{"compound": "aragonite-type SrCO3", "lab value": "a = 6.023 Å (powder X-ray diffraction, on the paper's own axes)", "method": "PBE", "lattice constant a [Å]": 6.148, "lattice constant b [Å]": 5.154, "lattice constant c [Å]": 8.480}
{"compound": "1T-ZrS2", "space_group": "P-3m1", "lab value": "a = 3.66, c = 5.825 Å (hexagonal)", "method": "MS2", "lattice constant a [Å]": 3.677, "lattice constant c [Å]": 6.224}
{"compound": "Cs3Sb2I9", "space_group": "P-3m1", "lab value": "volume 46.04 Å³/atom (diffraction)", "method": "LAK", "volume [Å³/atom]": 48}
{"compound": "hexagonal ZnS", "lab value": "ZnS (phase not stated): cohesive energy 615.51 kJ/mol (enthalpy of atomisation at 298.15 K)", "method": "r2SCAN", "cohesive energy [eV per atom]": 3.18}